crystal  space group  method  atomic volume [Å³/atom]  measured
hcp Sc  P63/mmc  r2SCAN  24.9  volume = 24.97 Å³/atom (diffraction)
trigonal lanthanum yttrium oxide (LaYO3)  P-3m1  RPBE+SOC  15.6  -
monoclinic lithium carbonate  -  SevenNet-0 (machine-learned potential)  10.3  volume = 9.88 Å³/atom (diffraction)
cubic ZrNi4Zn  F-43m  PET-OMat-S (machine-learned potential)  12.9  -